DFT results

## GeGaSbSe in P3m1
r²SCAN+D3(BJ) results
lowest optical-branch frequency at the BZ center (negative for an imaginary mode): 52.38 cm^-1

## FrCdCl3 in P6_3/mmc
DFT (r2SCAN) results
lowest optical-branch frequency at the BZ center (negative for an imaginary mode): 24.33 cm^-1
average high-frequency dielectric constant: 2.882
long-wavelength index of refraction (isotropic average): 1.698
linear birefringence (e-ray index minus o-ray index): 0.053

## Y2NiAg in Amm2, applied [001]–[100] shear of +6.75%
DFT (r2SCAN) results
lowest optical-branch frequency at the BZ center (negative for an imaginary mode): 91.31 cm^-1

## NaBeP in P-6m2
AM05 results
lowest optical-branch frequency at the BZ center (negative for an imaginary mode): 145.6 cm^-1

## CaGa2S3Se in P1
hybrid DFT (HSE06) results
lowest optical-branch frequency at the BZ center (negative for an imaginary mode): 82.87 cm^-1

## LaScNi2Sn2 in P-3m1, under 3 GPa
hybrid DFT (HSE06) results
lowest optical-branch frequency at the BZ center (negative for an imaginary mode): 97.40 cm^-1

## WC-type ZrS, ε_biax = +2% in the (10-10) plane
DFT (LDA) results
lowest optical-branch frequency at the BZ center (negative for an imaginary mode): 297.6 cm^-1

## CaNiCu4 in P-6m2
SevenNet-0 (machine-learned potential) results
lowest optical-branch frequency at the BZ center (negative for an imaginary mode): 86.50 cm^-1

## Ir2SnPb3 in Pn-3m, applied [001]–[110] shear of +1.5%
DFT (r2SCAN) results
lowest optical-branch frequency at the BZ center (negative for an imaginary mode): 44.10 cm^-1

## BSi2As in I-42d, ε_biax = +1.5% in the (001) plane
DFT-PBEsol results
lowest optical-branch frequency at the BZ center (negative for an imaginary mode): 143.6 cm^-1

## ordered In0.75Ga0.25Se0.75S0.25 in R3m, under 2 GPa
r²SCAN+D3(BJ) results
lowest optical-branch frequency at the BZ center (negative for an imaginary mode): 25.10 cm^-1

## orthorhombic FeSe2, ε_biax = +1% in the (010) plane
DFT (r2SCAN) results
lowest optical-branch frequency at the BZ center (negative for an imaginary mode): 151.0 cm^-1
isotropic average of the lattice thermal conductivity tensor at 300 K: 23.85 W/m·K
direction-averaged lattice contribution to the thermal conductivity at 300 K with every element isotopically pure: 28.40 W/m·K
experiment: unstrained FeSe2 (Pnnm): thermal conductivity 7.96 W/(m K) (polycrystal, 99.7% dense, 300 K, less the electrons' part, laser flash)

## In2BiSbSe4 in P2/m, ε_biax = +0.8% in the (001) plane
DFT (r2SCAN) results
lowest optical-branch frequency at the BZ center (negative for an imaginary mode): -53.80 cm^-1

## CaPtAsN in P4/nmm
hybrid DFT (HSE06) results
lowest optical-branch frequency at the BZ center (negative for an imaginary mode): -60.70 cm^-1

## MgAgAs-type TiPtGe
DFT (r2SCAN) results
lowest optical-branch frequency at the BZ center (negative for an imaginary mode): 197.0 cm^-1
average high-frequency dielectric constant: 17.45
long-wavelength index of refraction (isotropic average): 4.177
linear birefringence (e-ray index minus o-ray index): 0.000

## LaCu3B in Pm-3m
PET-OMAD-S (machine-learned potential) results
lowest optical-branch frequency at the BZ center (negative for an imaginary mode): -114.9 cm^-1

## RhAsSe in P2_13, under 10 GPa
DFT-PBEsol results
lowest optical-branch frequency at the BZ center (negative for an imaginary mode): 127.5 cm^-1
average high-frequency dielectric constant: 19.79
long-wavelength index of refraction (isotropic average): 4.449
linear birefringence (e-ray index minus o-ray index): 0.000

## In3GaSe4 in R3m, +1.6% uniaxial strain along [11-20]
MACE-MPA-0+D3(BJ) (machine-learned potential) results
lowest optical-branch frequency at the BZ center (negative for an imaginary mode): 17.28 cm^-1

## HgZn2SSe2 in Cm
PET-MAD-S 1.6 (machine-learned potential) results
lowest optical-branch frequency at the BZ center (negative for an imaginary mode): 35.37 cm^-1
isotropic average of the lattice thermal conductivity tensor at 300 K: 1.867 W/m·K
direction-averaged lattice contribution to the thermal conductivity at 300 K with every element isotopically pure: 1.885 W/m·K

## 2H-TaS2, +3% uniaxial deformation along [11-20]
r²SCAN+D3(BJ) results
lowest optical-branch frequency at the BZ center (negative for an imaginary mode): 24.64 cm^-1

## YIn2Te2S2 in Cm, keeping the ScIn2Te2S2 lattice
DFT (r2SCAN) results
lowest optical-branch frequency at the BZ center (negative for an imaginary mode): 20.87 cm^-1

## ordered K0.5Li0.5CuBr2 in I222
DFT-PBEsol results
lowest optical-branch frequency at the BZ center (negative for an imaginary mode): 27.09 cm^-1
average high-frequency dielectric constant: 3.808
long-wavelength index of refraction (isotropic average): 1.951

## ordered Cd0.4Hg0.4Zn0.2Te in R3m
DFT (r2SCAN) results
lowest optical-branch frequency at the BZ center (negative for an imaginary mode): 17.22 cm^-1

## BeZnGe2As4 in I-4
DFT (r2SCAN) results
lowest optical-branch frequency at the BZ center (negative for an imaginary mode): 90.49 cm^-1